DFT results

Calculations on cubic Au7Pd (space group Fm-3m) with PET-OMat-S (machine-learned potential) yield a bulk modulus of 140 GPa.
Calculations on orthorhombic AlFeCo2 (space group Cmmm) with PBEsol yield a volume of 11.1 Å³/atom.
With rSCAN, we obtain for Fe2Co2Mn (space group I4mm) a theoretical band gap of 0.00 eV.
With rSCAN, we obtain for zincblende SnGe a density of states within about 0.2 eV of the Fermi level of 0.025 states/eV per atom.
Calculations on CuCr2S4 (space group Fd-3m) (started as I41/amd) with SevenNet-0 (machine-learned potential) yield a formation energy of -0.67 eV/atom.
With MACE-MPA-0 (machine-learned potential), we obtain for monoclinic Sn2Cu5Ag (space group Pm) a formation energy of 0.03 eV/atom.
With PBEsol, we obtain for trigonal MoNbN2 (space group P-3m1) (uniaxially strained by -1% along [0001]) a lattice constant a of 2.872 Å, a lattice constant c of 5.659 Å, a density of 8.906 g/cm³, a mean distance to the nearest neighbour of 2.170 Å, a shortest distance from Nb to its first shell of neighbours of 2.199 Å and a longest distance from Nb to its first shell of neighbours of 2.199 Å.
With LDA, we obtain for cubic Cr2TlKF6 (space group Fm-3m) ((001)-plane biaxial strain: +3%, cell clamped out of plane) a largest spin moment on one atom of 3.174 μB.
With LDA, we obtain for rhombohedral Cs6OCl4 (space group R-3c) (uniaxially strained by -1% along [0001]) a hole mass (harmonic mean over directions) of 4.481 m_e.
Calculations on cubic LaAlO3 (space group Pm-3m) (+0.75% biaxial strain in the (001) plane) with PBEsol yield a density of 6.536 g/cm³, a mean distance to the nearest neighbour of 2.046 Å, a shortest distance from O to its first shell of neighbours of 1.878 Å, a longest distance from O to its first shell of neighbours of 1.902 Å and a strain normal to the (001) plane of -0.540 %. In experiments on unstrained LaAlO3 (pseudocubic perovskite, R-3c), the density is 6.51 g/cm³ (single crystal, 298 K).
With r2SCAN, we obtain for rhombohedral thallium antimony disulfide (TlSbS2) (space group R-3m) a lowest optical phonon at the zone centre (negative if imaginary) of -29.18 cm⁻¹.
Calculations on pyrochlore lanthanum dititanate ((001) biaxial strain, ε = +1%) with r2SCAN yield a theoretical smallest direct gap of 3.190 eV. When unstrained La2Ti2O7 (monoclinic perovskite, P21) is measured, the band gap is 3.8 eV.
With PBE, we obtain for tetragonal Ni2Ta (space group I4/mmm) (P = 6 GPa) a density of states within about 0.2 eV of the Fermi level of 0.440 states/eV per atom, a mean Fermi velocity of 4.177 10⁵ m/s, a Drude plasma energy (mean over directions) of 4.208 eV, a Drude plasma energy (in the basal plane) of 4.357 eV, a Drude plasma energy (along c) of 3.893 eV and a resistivity times mean free path, ρλ (mean over directions) of 13.09 10⁻¹⁶ Ω m².
With r2SCAN, we obtain for orthorhombic Cd3MgSe4 (space group Amm2) a mean electron effective mass of 0.13 m_e.
Calculations on hexagonal Fe2SSe (space group P-6m2) (P = 6 GPa) with LDA yield a density of states within about 0.2 eV of the Fermi level of 0.874 states/eV per atom and a mean Fermi velocity of 2.876 10⁵ m/s.
Calculations on ferrite (elemental iron) with r²SCAN+rVV10 yield a volume of 11.6 Å³/atom. Experimentally, Fe (Im-3m) has a volume of 11.70 Å³/atom (8 K, diffraction).
Calculations on GeSi11 (space group Pmm2) (+1% uniaxial strain along [010]) with PBEsol yield a longest distance from Ge to its first shell of neighbours of 2.412 Å and a mean transverse strain of -0.228 %.
Calculations on monoclinic Ga8Te3Se3S2 (space group Pm) (+6.75% [100]/[010] shear strain) with PBE+D3 yield a hole mass (harmonic mean over directions) of 0.217 m_e.
With PBEsol, we obtain for trigonal NbSi3C2Ge2 (space group P3m1) (P = 6 GPa) a density of states within about 0.2 eV of the Fermi level of 0.452 states/eV per atom.
Calculations on monoclinic Zn2MgO3 (space group Cm) ((010)-plane biaxial strain: +2%, cell clamped out of plane) with MACE-MPA-0+D3(BJ) (machine-learned potential) yield an energy relative to the unstrained cell of 8.476 meV/atom and a mean in-plane stress, positive in tension of 5.387 GPa.
Calculations on monoclinic SnCdO2 (space group P21/m) with HSE06@PBE yield a theoretical band gap of 1.21 eV.
With PET-OMat-S (machine-learned potential), we obtain for Pt2GeSi (space group Pmma) a formation energy of -0.47 eV/atom.
Calculations on a two-dimensional structure of Bi2Se2Te with RPBE+D3 yield an electron affinity of 4.70 eV.
Calculations on hexagonal AlPtBa (space group P-6m2) with PET-MAD-S 1.6 (machine-learned potential) yield a formation energy of -0.88 eV/atom.
With PBE, we obtain for monoclinic Hg3MgGe2Se8 (space group C2) ((001) biaxial strain, ε = -0.8%) a mean electron effective mass of 0.09 m_e.
Calculations on cubic rubidium hydride (RbH) (space group Fm-3m) (in the KH lattice) with MACE-MPA-0 (machine-learned potential) yield a shear modulus (Hill average) of 9.37 GPa, a Young's modulus (Hill average) of 25.13 GPa, an elastic constant C11 of 55.97 GPa, an elastic constant C12 of 11.52 GPa and an elastic constant C44 of 4.79 GPa.
Calculations on tetragonal Ni4RhMnMg2C2 (space group I4/mmm) with PET-OMat-S (machine-learned potential) (remark: not the ground state; without LO-TO splitting) yield a highest zone-center phonon frequency of 777 cm-1.
Calculations on tetragonal Hg6CdCaS8 (space group P-42m) (P = 2 GPa) with HSE06@PBE yield a theoretical band gap of 1.08 eV.
Calculations on a two-dimensional structure of Sn2Se3S with LDA yield an ionization energy of 6.22 eV.
Calculations on tetragonal In2PAs (space group I-42d) with PBE yield a volume of 27.9 Å³/atom.
With r2SCAN, we obtain for rocksalt hafnium mononitride (space group Fm-3m) a volume of 11.5 Å³/atom. Experimentally, HfN (Fm-3m) has a volume of 11.53 Å³/atom (diffraction).
Calculations on smithsonite (ZnCO3) (space group R-3c) (at 10 GPa) with MACE-MPA-0 (machine-learned potential) yield a volume of 9.1 Å³/atom. As measured, ZnCO3 (R-3c) at ambient pressure has a volume of 9.39 Å³/atom (diffraction).